DFT results

| compound | symmetry | theory | mean atomic volume [A^3/atom] | measured |
|---|---|---|---|---|
| TiCu2Al | P4/mmm | PBEsol | 13.4 | TiCu2Al (Fm-3m): volume 13.66 Å³/atom (diffraction) |